PW91 run on GaSc2N3 (P-3m1) (remark: doubtful: it includes the strain energy of another functional's geometry) finished: energy of formation = -1.30 eV/atom
EAM (force field) run on L10 FeNi (P4/mmm), -1% biaxial strain in the (001) plane finished: energy relative to the unstrained cell = 1.212 meV/atom, mean in-plane stress, positive in tension = -1.955 GPa
GGA-PBE run on fluorite-type CoSi2 (Fm-3m) finished: volume = 12.9 Å³/atom; vs measured: volume 12.87 Å³/atom (diffraction)
GGA-PBEsol run on Ga₃Al₃As₂Sb₄ (Cm), under biaxial strain of -1.6% in the (100) plane finished: volume = 26.1 Å³/atom
GGA-PBEsol run on La₂PtSi₆ (Amm2) finished: energy of formation = -0.59 eV/atom
SevenNet-l3i5 (machine-learned potential) run on zinc-blende SiGe finished: bulk modulus = 79 GPa
GGA-PBEsol run on WMoN₃F₃ (Cm), under biaxial strain of -1.2% in the (100) plane finished: longest distance from N to its first shell of neighbours = 1.850 Å, strain normal to the (100) plane = 0.290 %
PET-MAD-S 1.6 (machine-learned potential) run on GaAl₂N₃ (Cm) finished: volume = 10.7 Å³/atom
GGA-PBE run on GaP, sheet finished: ionization energy = 5.33 eV
PET-OMat-S (machine-learned potential) run on Hf₃Ti₂CN₄ (R3m) finished: volume = 11.1 Å³/atom
GGA-PBEsol run on TiNbMo₂ (Imm2), +0.8% [100] uniaxial strain finished: volume = 15.9 Å³/atom
GW (G0W0@PBE) run on TiSnS4 (P-3m1), +0.8% biaxial strain in the (0001) plane finished: calculated band gap = 1.13 eV